Simulation summary

According to DFT (LDA), FeMn<sub>3</sub>Pt<sub>3</sub> [P1] has a density of states within about 0.4 eV of the Fermi level of 1.062 states/eV per atom and a largest spin moment on one atom of 3.241 μB. At the optB86b-vdW level, SiTe2 [Pa-3] shows a density of states within about 0.4 eV of the Fermi level of 0.593 states/eV per atom. At the DFT-PBEsol level, Mn<sub>2</sub>Cd<sub>5</sub>Ga [Pbam] shows a density of states within about 0.4 eV of the Fermi level of 0.509 states/eV per atom, a spin polarisation near the Fermi level of -37.42 %, a shear modulus (Hill average) of 31.79 GPa, a Young's modulus (Hill average) of 84.06 GPa, a largest spin moment on one atom of 3.416 μB and a Poisson's ratio (Hill average) of 0.322. According to DFT-PBEsol, Ca<sub>2</sub>RuO<sub>4</sub> [Cmce] (pressurized to 12 GPa) has a density of states within about 0.4 eV of the Fermi level of 0.403 states/eV per atom, a spin polarisation near the Fermi level of -6.24 % and a largest spin moment on one atom of 0.667 μB. Experimentally, Ca2RuO4 (Pbca) has an ordered moment of 1.3 μB (for Ru, by neutron diffraction, on a powder). According to DFT (LDA), Ti2Rh2Co2ZnAl [Fmm2] has a density of states within about 0.4 eV of the Fermi level of 0.633 states/eV per atom. According to DFT-PBEsol, V6Cr5Tl [Immm] (remark: doubtful: the average over energy may be far from the value at the Fermi level itself, and can even change the other way) has a density of states within about 0.4 eV of the Fermi level of 0.866 states/eV per atom. At the DFT-PBEsol level, Ba4ZnCd [P4/nmm] shows a density of states within about 0.4 eV of the Fermi level of 1.002 states/eV per atom. According to OFR2, CrAu<sub>2</sub>Ni [I-4m2] has a density of states within about 0.4 eV of the Fermi level of 0.863 states/eV per atom and a largest spin moment on one atom of 3.386 μB.